DFT results

| Compound | Symmetry | System | Functional | Remark | Result | observed |
|---|---|---|---|---|---|---|
| cubic Pt$_3$In | Pm-3m | fixed Pt$_3$Ag cell | DFT (LDA) | doubtful | density of states within about 0.2 eV of the Fermi energy 0.694 states/eV per atom | - |
| ZrCl3 | P63/mcm | +0.8% biaxial strain in the (0001) plane | r²SCAN+D3(BJ) | doubtful: the k-points may have missed a band edge, or a crossing of bands | density of states within about 0.2 eV of the Fermi energy 0.061 states/eV per atom | - |
| orthorhombic Pt$_3$Pd$_3$GeSi$_2$ | Amm2 | (001) plane strained biaxially by +2.4%, remaining dimensions unchanged | DFT-PBEsol | - | density of states within about 0.2 eV of the Fermi energy 0.209 states/eV per atom; E(ε) − E(0) 20.13 meV atom⁻¹; mean in-plane stress (negative in compression) 9.034 GPa | - |
| WReO6 | - | sheet, on the lattice of WMoO6 | DFT-PBEsol | doubtful | density of states within about 0.2 eV of the Fermi energy 0.248 states/eV per atom | - |
| cubic Ga$_4$Sb$_3$As | P-43m | +2% uniaxial strain parallel to [001] | DFT (LDA) | - | density of states within about 0.2 eV of the Fermi energy 0.024 states/eV per atom; E(ε) − E(0) 2.181 meV atom⁻¹; uniaxial stress (tension positive) 1.360 GPa | - |
| B1 GeC | - | - | GFN1-xTB (tight binding) | - | density of states within about 0.2 eV of the Fermi energy 0.476 states/eV per atom; mean carrier speed at the Fermi energy 5.471 10⁵ m/s; energy per atom referenced to the P3m1 structure 959.4 meV atom⁻¹ | - |
| rock-salt TiC | - | - | optB88-vdW | - | density of states within about 0.2 eV of the Fermi energy 0.150 states/eV per atom | - |
| Si3C | R3m | -1.5% uniaxial strain along [1-100] | DFT (LDA) | - | density of states within about 0.2 eV of the Fermi energy 0.208 states/eV per atom; mean carrier speed at the Fermi energy 8.196 10⁵ m/s; E(ε) − E(0) 0.832 meV atom⁻¹; uniaxial stress (tension positive) -1.698 GPa | - |
| B2 NiAl | Pm-3m | P = 8 GPa | rSCAN | - | density of states within about 0.2 eV of the Fermi energy 0.380 states/eV per atom; mean carrier speed at the Fermi energy 7.822 10⁵ m/s | - |
| orthorhombic Sn$_3$CdO$_4$ | Amm2 | fixed Sn$_3$ZnO$_4$ cell | DFT-PBE | - | density of states within about 0.2 eV of the Fermi energy 0.055 states/eV per atom | - |
| orthorhombic PdNiGe$_2$ | Pmn2$_1$ | -3.6% equibiaxial strain in (001) | DFT-PBEsol | - | density of states within about 0.2 eV of the Fermi energy 0.343 states/eV per atom; E(ε) − E(0) 25.33 meV atom⁻¹; mean in-plane stress (negative in compression) -7.726 GPa | - |
| 1T-TiSe2 | P-3m1 | - | r²SCAN+rVV10 | - | density of states within about 0.2 eV of the Fermi energy 0.195 states/eV per atom; mean carrier speed at the Fermi energy 3.396 10⁵ m/s | - |
| Hf2CoNi3Si4 | C222 | -2.25% biaxial strain in the (100) plane | DFT-r2SCAN | - | density of states within about 0.2 eV of the Fermi energy 0.407 states/eV per atom; spin polarisation near the Fermi level 0.84 %; max. atomic spin moment m$_s$ 0.975 Bohr magnetons | - |
| orthorhombic TiZr$_2$NbSi$_4$ | Pmmm | -2.4% equibiaxial strain in (001) | DFT-PBE | - | density of states within about 0.2 eV of the Fermi energy 0.457 states/eV per atom | - |
| CoAl7 | Pmmm | +0.5% biaxial strain in the (001) plane | DFT-PBE | - | density of states within about 0.2 eV of the Fermi energy 0.371 states/eV per atom; E(ε) − E(0) 0.423 meV atom⁻¹; mean in-plane stress (negative in compression) 0.949 GPa | - |
| PdTaNbS$_6$ | - | isolated sheet, +1% equibiaxial in-plane strain | DFT-PBEsol | - | density of states within about 0.2 eV of the Fermi energy 0.167 states/eV per atom; E(ε) − E(0) 1.976 meV atom⁻¹; mean in-plane 2D stress (positive = tensile) 1.086 N/m | - |
| WN | F-43m | - | DFT-PBE | - | density of states within about 0.2 eV of the Fermi energy 0.922 states/eV per atom; mean carrier speed at the Fermi energy 4.845 10⁵ m/s | - |
| GaIn2Sb2As | P3m1 | - | optB86b-vdW | - | density of states within about 0.2 eV of the Fermi energy 0.102 states/eV per atom | - |
| TiPdZn2 | Fm-3m | +2.4% uniaxial strain along [110] | AM05 | - | density of states within about 0.2 eV of the Fermi energy 0.493 states/eV per atom; mean carrier speed at the Fermi energy 3.137 10⁵ m/s; E(ε) − E(0) 3.672 meV atom⁻¹; uniaxial stress (tension positive) 3.424 GPa | - |
| mitrofanovite Pt$_3$Te$_4$ | - | -0.8% equibiaxial strain in (0001) | PBE+D3(BJ) | - | density of states within about 0.2 eV of the Fermi energy 0.324 states/eV per atom; E(ε) − E(0) 1.485 meV atom⁻¹; mean in-plane stress (negative in compression) -1.323 GPa | - |
| tetragonal LiCaMg$_2$ | P4/mmm | +1.2% equibiaxial strain in (001) | SCAN | - | density of states within about 0.2 eV of the Fermi energy 0.510 states/eV per atom; E(ε) − E(0) 1.128 meV atom⁻¹; mean in-plane stress (negative in compression) 0.519 GPa | - |
| trigonal Cr$_3$NiBi$_4$ | P-3m1 | - | LAK | - | density of states within about 0.2 eV of the Fermi energy 0.401 states/eV per atom; spin polarisation near the Fermi level 54.49 %; max. atomic spin moment m$_s$ 3.708 Bohr magnetons | - |
| cubic Ge$_2$Si | Fm-3m | - | DFT-PBE | - | density of states within about 0.2 eV of the Fermi energy 0.518 states/eV per atom; mean carrier speed at the Fermi energy 11.36 10⁵ m/s; directionally averaged bare plasma frequency 9.780 eV; directionally averaged resistivity–mean free path product 6.180 10⁻¹⁶ Ω m² | - |
| orthorhombic WMoN$_2$ | Pmm2 | - | WC | - | density of states within about 0.2 eV of the Fermi energy 0.523 states/eV per atom; mean carrier speed at the Fermi energy 5.381 10⁵ m/s | - |
| TaS$_2$ | - | isolated sheet, +4% equibiaxial in-plane strain | DFT-PBEsol | - | density of states within about 0.2 eV of the Fermi energy 0.812 states/eV per atom; E(ε) − E(0) 47.26 meV atom⁻¹; mean in-plane 2D stress (positive = tensile) 5.627 N/m | - |
| TaNbRu2 | P4/mmm | - | AM05 | - | density of states within about 0.2 eV of the Fermi energy 0.867 states/eV per atom | - |
| TiZn | R-3m | - | AM05 | - | density of states within about 0.2 eV of the Fermi energy 0.665 states/eV per atom; mean carrier speed at the Fermi energy 3.797 10⁵ m/s; energy relative to the CsCl-type phase 154.3 meV atom⁻¹ | - |
| trigonal ZnAl$_2$ | P-3m1 | - | DFT (LDA) | - | density of states within about 0.2 eV of the Fermi energy 0.343 states/eV per atom; mean carrier speed at the Fermi energy 12.90 10⁵ m/s | - |
| tetragonal Sr$_2$Mn$_2$O$_5$ | P4/mmm | relaxed from Cmmm | SCAN | not the ground state | density of states within about 0.2 eV of the Fermi energy 0.114 states/eV per atom; spin polarisation near the Fermi level 45.04 %; max. atomic spin moment m$_s$ 3.298 Bohr magnetons | Sr2Mn2O5 (Pbam): ordered moment = 3.44 μB (for Mn, at 20 K, by neutron diffraction, on a powder) |
| Heusler LiAg$_2$In | Fm-3m | -1% uniaxial strain parallel to [111] | DFT-r2SCAN | - | density of states within about 0.2 eV of the Fermi energy 0.266 states/eV per atom; mean carrier speed at the Fermi energy 12.95 10⁵ m/s; E(ε) − E(0) 0.731 meV atom⁻¹; uniaxial stress (tension positive) -1.296 GPa | - |
| trigonal Ge$_2$SbGaTe$_5$ | P3m1 | - | AM05 | - | density of states within about 0.2 eV of the Fermi energy 0.278 states/eV per atom | - |
| orthorhombic SnSi$_2$CGe$_2$ | Imm2 | - | PW91 | - | density of states within about 0.2 eV of the Fermi energy 0.018 states/eV per atom | - |